First-principles data

[rVV10] FeIr₆Cu [P4/mmm, no. 123]: atomic volume = 14.3 A^3/atom
[PBEsol] LaZn₂ [Imma, no. 74], (010) in-plane biaxial strain of -1.5%: atomic volume = 20.6 A^3/atom; vs measured: unstrained LaZn2 (Imma): volume 23.00 Å³/atom (diffraction)
[r2SCAN] Ag3AlS4 [Amm2]: atomic volume = 21.9 A^3/atom
[r2SCAN] GaIn₃P₂Sb₂ [Amm2, no. 38]: atomic volume = 28.7 A^3/atom
[PET-OMat-S (machine-learned potential)] Hf₆Sb₂As [P6̄2m, no. 189]: atomic volume = 21.1 A^3/atom
[BLYP+D3(BJ)] C₂F₄ [P2₁/c, no. 14], pressure: 6 GPa: atomic volume = 10.0 A^3/atom
[PET-OMat-S (machine-learned potential)] Cr₆FeNi₅ [Immm, no. 71]: atomic volume = 11.9 A^3/atom
[PBEsol] CsAgAu₂Se₂ [C2/m, no. 12], (001) in-plane biaxial strain of +1.6%: atomic volume = 30.5 A^3/atom
[HSE06+D3] Si₂H₂Cl₄ [P2₁/c, no. 14], pressure: 1 GPa: atomic volume = 22.1 A^3/atom
[PBEsol+U] Gd₃FeIn [Pm3̄m, no. 221] (remark: doubtful): atomic volume = 26.2 A^3/atom
[BEEF-vdW] Al2TeSe [P3m1]: atomic volume = 30.4 A^3/atom
[r2SCAN] WTeO6 [Cmmm], -1.6% biaxial strain in the (100) plane: atomic volume = 14.2 A^3/atom